First-principles data

* cubic SnCl2 [Fm-3m, No. 225]: DFT-r2SCAN bulk modulus 42 GPa; vs expt.: SnCl2 (Pnma): bulk modulus = 31 GPa (powder, high-pressure XRD equation of state)
* trigonal AuGeNbO5 [P3, No. 143]: DFT-r2SCAN formation energy -1.9 eV per atom
* monoclinic Al4GeC2 [C2/m, No. 12]: DFT-r2SCAN computed band gap 0.8 eV
* orthorhombic FePtSi2 [Pmn2_1, No. 31]: DFT-PBEsol shear modulus 100 GPa, Young's modulus 258 GPa
* cubic Ti7SiN8 [Fm-3m, No. 225]: DFT-r2SCAN density 5.32 g/cm³, energy above competing phases 175 meV/atom, cohesive energy 6.40 eV/atom, states at Fermi level 0.48 per eV per atom
* triclinic ZnSc2CrO6 [P1, No. 1]: r²SCAN+U magnetic moment 0.2 μB per atom
* CuMgOF2 [Pnnm]: DFT-r2SCAN volume 11 Å³ per atom
* trigonal AgAlTi2O6 [P-3m1, No. 164]: DFT-r2SCAN volume 11 Å³ per atom
* orthorhombic Ni9Sn(110) surface [Cmmm, No. 65]: DFT-r2SCAN surface energy 2.2 J/m²
* AuMoN [P-31m]: DFT-r2SCAN magnetic moment 0.0 μB per atom
* SrMn(CO3)2 [P21/c]: r²SCAN+U formation energy -2.2 eV per atom
* rhombohedral Cu2ZnGe2 [R-3m, No. 166]: DFT-r2SCAN volume 16 Å³ per atom
* monoclinic RuAl2Sn4 [C2, No. 5]: DFT-r2SCAN density 5.74 g/cm³, energy above competing phases 45 meV/atom, cohesive energy 4.07 eV/atom, states at Fermi level 0.11 per eV per atom
* 1T-CoSe2(0001) surface, ISPIN = 1: r²SCAN+rVV10 surface energy 0.4 J/m²
* Ti3Nb2Sb [P-3m1]: DFT-r2SCAN volume 18 Å³ per atom
* orthorhombic Cu3GaO6 [Ibca, No. 73]: r²SCAN+U formation energy -0.9 eV per atom
* RbKBa5MgFe4W2O19 [P63mc]: DFT-r2SCAN volume 15 Å³ per atom
* orthorhombic SnTaO4 [Pnna, No. 52]: r²SCAN+rVV10 density 7.96 g/cm³, energy above competing phases 24 meV/atom, cohesive energy 6.43 eV/atom
* monoclinic NaNiO2: r²SCAN+U formation energy -1.4 eV per atom
* Ag3RuCl6 [P-31c]: r²SCAN+rVV10 largest atomic moment 0.69 μB, magnetisation 0.00 T, lead of parallel spins over the best other order -2 meV per magnetic atom
* monoclinic Mn2VTe5 [Cc, No. 9]: r²SCAN+rVV10 (remark: the magnetic order is undecided) magnetic moment 0.4 μB per atom
* triclinic NaFe4N4 [P1, No. 1]: DFT-r2SCAN bulk modulus 99 GPa
* tetragonal BeGe2P2 [P-4m2, No. 115]: r²SCAN+rVV10 volume 18 Å³ per atom
* orthorhombic VP2O7 [Pbca, No. 61]: r²SCAN+U volume 13 Å³ per atom; vs expt.: VP2O7 (P21): volume = 12.38 Å³/atom (diffraction)